Calculated properties

WSnTe4 (P3m1) by rev-vdW-DF2 → a 3.753 angstrom, c-axis length 14.02 angstrom, density ρ 7.895 g/cc, mean nearest-neighbor separation 2.884 angstrom
Cu3Au-type Pd3Sn by DFT-PBE → density ρ 11.05 g/cc, mean nearest-neighbor separation 2.855 angstrom, a 4.038 angstrom, mean distance d_avg of the 12 nearest atoms from the Sn site 2.855 angstrom; vs observed: a = 3.97 Å (cubic (fcc))
orthorhombic GeS (Pnma), -1% biaxial strain in the (100) plane by HSE06@PBE → theoretical min. direct gap 1.579 eV; vs observed: unstrained GeS (Pnma): smallest direct gap = 1.6 eV (single crystal, room-temperature absorption)
B2NP (C2/m) by DFT-r2SCAN → electron effective mass 0.30 m₀
ZrTi3Si3Ge (Pm), +3.6% biaxial strain in the (001) plane by DFT-r2SCAN → electronic density of states near the Fermi level (within about 0.2 eV) 0.376 states/eV per atom, E_strain 32.51 meV/atom, half-trace of the in-plane stress tensor (compression negative) 8.913 GPa
SiGe (P3m1) by GFN1-xTB (tight binding) → isotropic shear modulus μ (Hill approximation) 37.23 GPa, aggregate Young's modulus Y (VRH) 96.18 GPa, elastic stiffness constant C11 132.8 GPa, elastic stiffness constant C12 55.23 GPa, elastic stiffness constant C13 41.33 GPa
Cs2Pb2Cl3I3 (Pmm2) by PET-OMAD-S+D3(BJ) (machine-learned potential) → volume 40.2 Å³/atom
V3PdZn8 (P4/mmm) by DFT-PBE (remark: not the ground state; doubtful) → density ρ 7.585 g/cc, mean nearest-neighbor separation 2.706 angstrom, a 3.828 angstrom, c-axis length 11.69 angstrom, mean distance d_avg of the 12 nearest atoms from the Pd site 2.730 angstrom
Sn3SSe2 (Cmmm), +3.6% shear strain between [100] and [001] by DFT-PBEsol → E_strain 1.874 meV/atom, shear stress τ 0.652 GPa
GeSi3O8 (Cmmm), -1.5% biaxial strain in the (010) plane by DFT-PBE (remark: without LO-TO splitting) → top zone-centre optical mode 908 cm^-1
W2V2Ge3Si5 (Pm) by optB88-vdW → formation energy per atom -0.03 eV/atom
rosiaite-type PbSb2O6 by DFT-PBEsol → theoretical energy gap 1.90 eV; vs observed: optical gap = 3.54 eV (taking the edge as indirect, at an unstated temperature, by diffuse reflectance, on a powder)